Calculated properties

Within r2SCAN, the (100) Zr₂Mo₃Ge₄ surface (space group P2₁/c) (thickness t = 12.8 Å) is found to have a mean density of states in a window of roughly ±0.2 eV centred on E_F of 0.637 states/eV per atom.

Within r2SCAN, the (112̄0) NiAl surface (space group P3m1) (thickness t = 5.4 Å) (remark: doubtful: it includes the strain energy of another functional's geometry) is found to have a specific surface energy of 1.75 J/m².

Within MACE-MPA-0+D3(BJ) (machine-learned potential), TiGeN2O (space group Cc) is found to have a Hill-averaged shear modulus G_H of 31.28 GPa, an isotropic Young's modulus in the Voigt–Reuss–Hill (VRH) scheme of 73.80 GPa, a Poisson's ratio from the Hill-averaged bulk and shear moduli of 0.180, a polycrystalline longitudinal sound velocity of 4.711 km s⁻¹, a polycrystalline transverse sound velocity of 2.944 km s⁻¹ and a Debye temperature from elastic constants of 390.3 K.

V₄Ru₄Ni₅ (space group I4/m) was studied in PET-OMat-S (machine-learned potential), where its E_f equals -0.14 eV per atom.

A neutral selenium-on-silver antisite in YAgSeTe (space group Cmm2) (periodic cell with 32 atoms) was studied in HSE06, where its computed largest eigenvalue gap in the neighborhood of the Fermi level equals 1.301 eV and its computed electronic gap between occupied and empty levels equals 0.000 eV.

A neutral hafnium-on-aluminum antisite (next to 3 Al, 8 Co and 3 Hf) in HfCo₃Al₂ (space group P3̄m1) (periodic cell with 36 atoms) was studied in r2SCAN, where its mean density of states in a window of roughly ±0.4 eV centred on E_F equals 0.402 states/eV per atom, its spin polarization near E_F equals 46.83 %, its total spin magnetic moment of the cell equals 7.306 μB and its highest spin magnetic moment among all atomic sites equals 0.905 μB.

Measurements on bulk BaH2TeO2F4 (Pmn21) find an optical gap of 5.9 eV. The (100) surface of BaH2TeO2F4 (space group Pmn21) (8.2 Å film) was studied in PBEsol, where its computed E_g equals 4.71 eV.

Within r2SCAN, iridium-site cobalt (site 2 of 3) in La₄Ir₃Ga (space group Pmm2) (site fraction 1/12) is found to have a mean density of states in a window of roughly ±0.4 eV centred on E_F of 0.619 states/eV per atom.

A neutral native hafnium interstitial in Hf₆PdIn₂ (space group P6̄2m) (periodic cell with 27 atoms) was studied in r2SCAN, where its largest displacement of a host atom equals 0.634 angstrom.

Within r2SCAN, the (101) Pd₄NiIn₅ surface (space group P4/mmm) (thickness t = 12.6 Å) is found to have a mean density of states in a window of roughly ±0.2 eV centred on E_F of 0.392 states/eV per atom.

Within r2SCAN, RuPt (space group P4/nmm) is found to have a mean density of states in a window of roughly ±0.4 eV centred on E_F of 0.870 states/eV per atom.

Zinc-site aluminum in KZnSb (space group P6̄m2) (site fraction 1/8) was studied in HLE16 (remark: doubtful: the moment doesn't fit the electron count, so bands are partly filled on this k-mesh), where its total spin magnetic moment of the cell equals 0.737 μB and its highest spin magnetic moment among all atomic sites equals 0.132 μB.